Simulation summary

crystal; symmetry; system; method; remark; computed band gap [eV]; observed
Mg5Zn; No. 10; -; PBE; -; 0.00; -
NaBH4; P42/nmc; -; GW (G0W0 from PBE); -; 9.16; -
CuGaSiO4; Cc; -; HSE06; -; 1.81; -
Ag3Cu3Sn2; Pm; -2% biaxial strain in the (001) plane; PBE+D3(BJ); -; 0.00; -
Si2N2O; Cmc21; +2% uniaxial strain along [001]; HSE06@PBE; -; 6.35; -
Na6O2BrI; No. 123; +1% (100) biaxial strain; rSCAN; -; 2.39; -
Sr2HfFeO6; No. 225; FM state; HSEsol; -; 0.00; -
akimotoite (MgSiO3); R-3; -; HSE06; -; 8.02; MgSiO3 (enstatite, Pbca): band gap 8.8 eV (300 K, normal-incidence specular reflectance)
InAlAsSb; No. 25; -; HSE06; -; 0.54; -
Mg3P2; No. 224; using the Mg3As2 cell parameters; r2SCAN; -; 1.45; unstrained Mg3P2 (Ia-3): band gap 1.6 eV (approximate value)
YScAlN3; P3m1; -; HSE06; -; 1.25; -
ScBN2; P4/mmm; at 6 GPa; PBE; -; 0.00; -
Co2PdPtCu4; P4mm; -; WC; -; 0.00; -
ordered Mg0.5Hg0.5Br2; No. 115; -; HSE06@PBE; -; 3.10; -
LaRh2As2; No. 129; -1.5% (001) biaxial strain; LDA; -; 0.00; unstrained LaRh2As2 (tetragonal CaBe2Ge2-type, P4/nmm): band gap 0 eV (metallic, no gap)
Zn3S2Se; P3m1; -; mBJ; -; 3.12; -
Sn2ZrTiO6; P4mm; -; LDA+U; doubtful: it relaxed to a cell whose proportions differ from the given one's by over 8%; 1.35; -
α-NaFeO2-type KBiS2; -; -; PBE; -; 1.44; band gap 1.55 eV (powder, diffuse reflectance)
AlAsO4; No. 82; (001) plane strained biaxially by +1.6%, remaining dimensions unchanged; r2SCAN; -; 5.02; -
WMoGe2Si2; No. 123; -; PBE; -; 0.00; -
L12 Fe3Ni; Pm-3m; -1.2% biaxial strain in the (111) plane; PBEsol; -; 0.00; -
ZrGeO4; P21212; -; HSE06@PBE; -; 4.51; -
ZrSi3C2Ge2; R3m; at 5 GPa; GFN1-xTB (tight binding); -; 0.00; -
Lu; No. 225; -; LDA; -; 0.00; Lu (P63/mmc): band gap 0 eV (a metal, no gap)